Formula  Space group  System  measured  Theory  Remark  Result
purple plague (AuAl2)  Fm-3m  at 16 GPa  -  GGA-PBEsol  -  DOS within ~0.2 eV of E_F 0.285 states/eV per atom; mean Fermi velocity ⟨v_F⟩ 10.99 10⁵ m/s
LaHg2  P6/mmm  -  -  PW91  -  DOS within ~0.2 eV of E_F 0.746 states/eV per atom; mean Fermi velocity ⟨v_F⟩ 5.200 10⁵ m/s
Sr2ScReO6  Fm-3m  (001) biaxial strain, ε = +1.5%  -  r²SCAN  -  DOS within ~0.2 eV of E_F 0.284 states/eV per atom
TiPtNi2Si4  Pm  +0.75% uniaxial strain along [001]  -  GGA-PBEsol  -  DOS within ~0.2 eV of E_F 0.498 states/eV per atom; E(ε) − E(0) 0.316 meV atom⁻¹; axial stress under uniaxial loading (tensile positive) 1.022 GPa
CdTiO2S  P4/mmm  -  -  r²SCAN  -  DOS within ~0.2 eV of E_F 0.089 states/eV per atom
Sr2HfNbO6  P4/mmm  on the lattice of Sr2TiNbO6  -  GGA-PBEsol  -  DOS within ~0.2 eV of E_F 0.196 states/eV per atom
PdTi  Pm-3m  cell parameters taken from CoTi  -  DFT-LDA  -  DOS within ~0.2 eV of E_F 1.342 states/eV per atom; mean Fermi velocity ⟨v_F⟩ 4.198 10⁵ m/s
AuCuSn2  Pnnm  -  -  PBE+D3(BJ)  -  DOS within ~0.2 eV of E_F 0.330 states/eV per atom
HfAuGe  I4/mmm  -  -  GGA-PBEsol  -  DOS within ~0.2 eV of E_F 0.270 states/eV per atom
theta-dinickel silicide  P63/mmc  -  -  r²SCAN  -  DOS within ~0.2 eV of E_F 0.527 states/eV per atom
TaTi3Si3Ge  Pm  -  -  PW91  -  DOS within ~0.2 eV of E_F 0.481 states/eV per atom
Hf3P2Se2S  Amm2  P = 1.5 GPa  -  GGA-PBE  -  DOS within ~0.2 eV of E_F 0.162 states/eV per atom
2H-silver nickelate  P63/mmc  cell parameters taken from AuNiO2  unstrained AgNiO2 (2H hexagonal, charge-ordered sqrt3 x sqrt3 cell, P6322): ordered moment = 1.522 μB (for Ni, 4 K, neutron powder diffraction)  RPBE  -  DOS within ~0.2 eV of E_F 0.470 states/eV per atom; spin polarization P close to the Fermi level 85.78 %; largest atomic spin magnetic moment 0.792 μB
TiNbC2  R-3m  [1-100]–[11-20] shear strain: +5.4%  -  LAK  -  DOS within ~0.2 eV of E_F 0.297 states/eV per atom; mean Fermi velocity ⟨v_F⟩ 6.600 10⁵ m/s
PdNiSi2  Pmn21  [001]–[100] shear strain: +5.4%  -  r²SCAN  -  DOS within ~0.2 eV of E_F 0.300 states/eV per atom
ordered Hg3Sb1.5As0.5  R-3m  cell parameters taken from Cd6Sb3As  -  r²SCAN  doubtful  DOS within ~0.2 eV of E_F 0.397 states/eV per atom
MnFe2Si  Fm-3m  +2.4% uniaxial strain along [111], other dimensions held  -  GGA-PBEsol  -  DOS within ~0.2 eV of E_F 1.003 states/eV per atom; mean Fermi velocity ⟨v_F⟩ 1.307 10⁵ m/s; spin polarization P close to the Fermi level 97.77 %; largest atomic spin magnetic moment 2.447 μB; E(ε) − E(0) 8.973 meV atom⁻¹; axial stress under uniaxial loading (tensile positive) 11.01 GPa
Tl (thallium)  P63/mmc  -  -  PBE+D3(BJ)  -  DOS within ~0.2 eV of E_F 0.440 states/eV per atom; mean Fermi velocity ⟨v_F⟩ 10.98 10⁵ m/s; ħω_p (directional average) 7.519 eV; ab-plane unscreened plasma frequency 7.012 eV; bare c-axis plasma frequency ω_p,c 8.442 eV; product of resistivity and electron mean free path, averaged over directions 11.18 10⁻¹⁶ Ω m²
AgCu3Ni2Sn2  Pmm2  uniaxial strain ε = +0.75% along [100]  -  GGA-PBEsol  -  DOS within ~0.2 eV of E_F 0.451 states/eV per atom; E(ε) − E(0) 0.171 meV atom⁻¹; axial stress under uniaxial loading (tensile positive) 0.629 GPa
RuIr2Co  C2/m  (001) biaxial strain, ε = -0.8%  -  GGA-PBE  -  DOS within ~0.2 eV of E_F 1.155 states/eV per atom; mean Fermi velocity ⟨v_F⟩ 4.174 10⁵ m/s; spin polarization P close to the Fermi level -7.00 %; largest atomic spin magnetic moment 1.222 μB; E(ε) − E(0) 3.333 meV atom⁻¹; direction-averaged in-plane stress σ_ip (positive for tension) -4.880 GPa
Pt2MnGa  Fm-3m  -  -  GGA-PBEsol  -  DOS within ~0.2 eV of E_F 0.516 states/eV per atom; mean Fermi velocity ⟨v_F⟩ 6.057 10⁵ m/s; spin polarization P close to the Fermi level -18.03 %; largest atomic spin magnetic moment 3.651 μB
ordered CoP0.5As0.5  Pmc21  (001) biaxial strain, ε = -1.2%  -  GGA-PBE  -  DOS within ~0.2 eV of E_F 0.507 states/eV per atom
Sn3Ge2  R-3m  -  -  DFT-LDA  -  DOS within ~0.2 eV of E_F 0.495 states/eV per atom
CsKMoF6  F-43m  uniaxial strain ε = +2.4% along [111]  -  GGA-PBE  -  DOS within ~0.2 eV of E_F 0.819 states/eV per atom; spin polarization P close to the Fermi level 100 %; largest atomic spin magnetic moment 1.038 μB